| crystal | symmetry | case | theory | volume [Å³ per atom] | expt. |
|---|---|---|---|---|---|
| tetragonal La₂AgZnSb₄ | No. 115 | -3% (001) biaxial strain | DFT-r2SCAN | 25.9 | - |
| monoclinic ordered W₀.₅Mo₀.₅Ge₀.₇₅Si₁.₂₅ | No. 6 | uniaxial strain ∥ [010]: +2% | MACE-MPA-0 (machine-learned potential) | 14.4 | - |
| monoclinic YSc₂N₃ | No. 11 | - | DFT-PBEsol | 12.2 | - |
| BaSrHf2O6 | P4/mmm | P4/mmm order with 67% unlike pairs | SevenNet-l3i5 (machine-learned potential) | 14.5 | - |
| Ga6P2As3Sb | P3m1 | - | DFT-r2SCAN | 19.0 | - |
| tetragonal Pb₃Sn₂CdS₆ | No. 99 | pressurized to 0.5 GPa | PET-OMat-S (machine-learned potential) | 25.3 | - |
| rhombohedral ordered Al₀.₅In₁.₅O₃ | No. 146 | - | MACE-MPA-0 (machine-learned potential) | 11.9 | - |
| rhombohedral TiTaC₂ | No. 166 | - | PET-OMat-S (machine-learned potential) | 10.7 | - |
| trigonal Na₆S₅O | No. 157 | +2.4% (0001) biaxial strain | DFT-PBEsol | 21.7 | - |
| rhombohedral NiRu | No. 166 | - | DFT-PBEsol | 12.0 | - |
| calcite-type AlBO₃ | No. 167 | -3% (0001) biaxial strain | vdW-DF-C09 | 7.7 | unstrained AlBO3 (R-3c): volume 7.91 Å³/atom (diffraction) |
| trigonal TaWSSe₃ | No. 156 | +0.75% (0001) biaxial strain | PBE+D3(BJ) | 20.2 | - |
| rhombohedral ordered Sr₀.₂₅Ca₀.₇₅O | No. 166 | - | DFT-PBEsol | 14.4 | - |
| tetragonal Li₂BiCl₅ | No. 87 | - | SevenNet-l3i5 (machine-learned potential) | 26.1 | - |
| tetragonal ordered Mg₀.₂Zn₀.₈O | No. 119 | -3% (100) biaxial strain | rigid-ion Morse (force field) | 11.4 | - |
| hexagonal NbWS₂Se₂ | No. 187 | uniaxial strain ∥ [112̄0]: -1.5% | GFN1-xTB (tight binding) | 17.3 | - |
| trigonal NbWS₃Se | No. 156 | - | PBE+D3(BJ) | 18.6 | - |
| orthorhombic AuAg₃ | No. 65 | - | AM05 | 16.7 | - |
| rhombohedral Nb₅CN₄ | No. 166 | - | r²SCAN+D3(BJ) | 10.7 | - |
| orthorhombic NaHgHBr₂ | No. 47 | pressurized to 5 GPa | DFT-PBE | 20.9 | - |
| lonsdaleite (C) | No. 194 | - | DFT (LDA) | 5.5 | volume 5.66 Å³/atom (diffraction) |
| ScZrCo2In | Cmmm | at 2.5 GPa | DFT (LDA) | 15.6 | - |
| MnFeNi | I4mm | +1.5% biaxial strain in the (001) plane | MEAM (force field) | 11.9 | - |
| cubic CuZr | No. 221 | uniaxial strain ∥ [110]: +0.5% | EAM (force field) | 16.8 | - |